How well do first-principles methods describe Heusler LiIrGa2?

Debye temperature. Calculations give 286 K with DFT (r2SCAN). Experiment gives 277 K (polycrystal, calorimetric, T³ term of the low-temperature heat capacity).

Band gap. Calculations give 0.00 eV with LAK, 0.00 eV with MS2, 0.00 eV with WC, 0.00 eV with revTPSS, 0.00 eV with DFT-PBE, 0.00 eV with vdW-DF-C09, 0.00 eV with optB88-vdW, 0.00 eV with SG4, 0.00 eV with r2SCAN+rVV10, 0.00 eV with DFT-PBEsol, 0.00 eV with hybrid DFT (HSE06), 0.00 eV with DFT (r2SCAN), 0.00 eV with optB86b-vdW and 0.00 eV with DFT (LDA). Measurements give 0 eV (a metal, no gap).

Superconducting temperature. Calculations give 3.9 K with anisotropic Eliashberg theory in PBEsol and 3.7 K with isotropic Eliashberg theory in PBEsol. Experiment gives 2.94 K (by heat capacity, on a polycrystal).